crystal	space group	system	experimental value	method	remark	electron effective mass [m_e]
Al4Te2SeS	P3m1	-	-	r2SCAN+D3(BJ)	-	0.60
Cs2PbGeI6	Fm-3m, no. 225	+3% biaxial strain in the (001) plane	-	PBE	-	0.14
Pb2GeSiO8	C2/m, no. 12	on the lattice of Sn2GeSiO8	-	vdW-DF-C09	-	0.29
Ag6STeCl2	C2, no. 5	-	-	PBE	-	0.13
wolframite-type MgWO4	P2/c	-3% biaxial strain in the (010) plane	-	r2SCAN	-	1.76
WMo3S6Se2	Cm, no. 8	at 6 GPa	-	TASK	doubtful	0.51
PbMgS2	P3m1, no. 156	-	-	mBJ	-	0.64
α-Bi2SeO5	-	-	-	rev-vdW-DF2	doubtful	0.66
GaInAl2N4	P4/mmm	-	-	PBEsol	-	0.26
GaAl5As6	P3m1, no. 156	-	-	LDA	-	0.11
Ca2YNbO6	Cc, no. 9	-	-	PBE	doubtful	3.35
Zr2HfO6	P-3m1, no. 164	on the lattice of Zr2TiO6	-	r2SCAN	-	0.87
high quartz (SiO2)	-	-	SiO2 (amorphous): electron mass 0.5 m_e (film, tunnelling effective mass, thermally grown thin oxide, Fowler-Nordheim tunnelling)	PBE	-	0.51
Al2PAs	R3m, no. 160	-	-	PBEsol	-	0.31
Pb3ZrTi2O9	Pm	-0.8% biaxial strain in the (010) plane	-	PBE+U	-	0.34
AlTaO4	P-4m2, no. 115	at 16 GPa	-	PBE	doubtful	0.84
β-BiI	C2/m, no. 12	-	electron mass 0.15 m_e (2.6e+18 carriers per cm³, in the basal plane, Shubnikov-de Haas cyclotron mass)	r2SCAN+rVV10	-	0.20
defect chalcopyrite HgIn2Te4	I-4	-	-	PBEsol	-	0.06
Ga2B3N3P2	Cm, no. 8	at 15 GPa	-	GLLB-SC	-	0.45
Cd2ZnSeTe2	Imm2, no. 44	-	-	WC	-	0.06
BiSbSe3	Cc, no. 9	-	-	WC	doubtful: the gap is so narrow that the bands may be inverted	0.44
Sn2GeSiO8	R3m	-	-	PBEsol	-	0.37
SnCdO2	P4mm, no. 99	-	-	r2SCAN+rVV10	-	0.34
SnMgGe2N4	Cm, no. 8	-	-	PBEsol	-	0.57
Sn4S7Se	R3m	+1.5% uniaxial strain along [1-100]	-	PBE	-	0.44
InPS4	I-4, no. 82	-	-	PBEsol	-	0.34
ZrSnS4	-	2D form	-	PBE	-	0.38
chalcostibite CuSbS2	-	-0.8% biaxial strain in the (001) plane	-	PBE+D3(BJ)	-	0.69
Sr3Nb2O8	R-3m, no. 166	-	-	r2SCAN	-	0.45
SrSnS3	Pnma, no. 62	+4.5% uniaxial strain along [100]	-	PBE+D3(BJ)	-	0.55
InGa2Al3Sb6	Pm	-	-	LDA	-	0.03
CsAlSeTe	Fmmm, no. 69	-	-	optB88-vdW	-	0.42